First-principles data

In experiments on unstrained TiO2 (anatase, I41/amd), the smallest direct gap is 3.98 eV (experiment quoted from earlier work). We ran revM06 on anatase TiO2 (uniaxially strained by -1.5% along [100], zero transverse strain) and found that its calculated lowest direct band-gap energy E_dir is 6.198 eV and its median optical transition energy is 10.08 eV.
We ran SevenNet-l3i5 (machine-learned potential) on AgNi7 [R-3m] and found that its elastic constant C44 is 44.45 GPa, its Poisson's ratio (Voigt–Reuss–Hill average) is 0.346, its polycrystalline longitudinal elastic wave velocity vl is 5.336 km s⁻¹, its transverse wave speed cT in a polycrystalline solid is 2.589 km s⁻¹ and its θD from elastic constants is 380.4 K.
We ran SG4 on YCuGeS3 [P2_1/m] and found that its calculated band gap is 1.05 eV.
We ran PET-MAD-S 1.6 (machine-learned potential) on TaTiNb5Pd [Immm] (-2.4% uniaxial strain along [100]) and found that its mean atomic volume is 17.4 Å3/atom.
When Ba2Sr2Sb2O [I4/mmm] is calculated with DFT-PBEsol, the calculated lowest direct band-gap energy E_dir is 0.420 eV.
When In2Al2SbAs3 [P3m1] is calculated with GAM, the E_form is 0.11 eV atom⁻¹.
When a sheet of VI3 is calculated with DFT-HSE06, the net spin moment is 0.50 μB/atom.
When FeIr3 [Pm-3m] is calculated with PET-OMat-S (machine-learned potential), the mean atomic volume is 13.9 Å3/atom.
When NiAu3In [I4mm] (+2% biaxial (100) strain at constant perpendicular cell length) is calculated with DFT-r2SCAN, the average DOS within approximately ±0.2 eV of the Fermi level is 0.537 states/eV per atom, the strain energy Es is 10.13 meV atom⁻¹ and the direction-averaged in-plane stress σip (positive for tension) is 4.585 GPa.
We ran PET-OMat-S (machine-learned potential) on Mn2FeGaN [P4/mmm] (remark: doubtful: it relaxed to a cell whose proportions differ from the given one's by over 8%) and found that its shear modulus (VRH average) is 66.00 GPa, its Young's modulus (Voigt–Reuss–Hill average) is 165.9 GPa, its elastic constant C11 is 216.3 GPa, its elastic constant C12 is 56.74 GPa, its elastic constant C13 is 61.46 GPa and its elastic constant C33 is 231.2 GPa.
When CdHg7S6Se2 [P3m1] is calculated with DFT-PBEsol, the mean atomic volume is 26.3 Å3/atom.
We ran DFT-r2SCAN on Ge3Si4C3 [Cm] (at p = 12 GPa) and found that its mean atomic volume is 13.0 Å3/atom.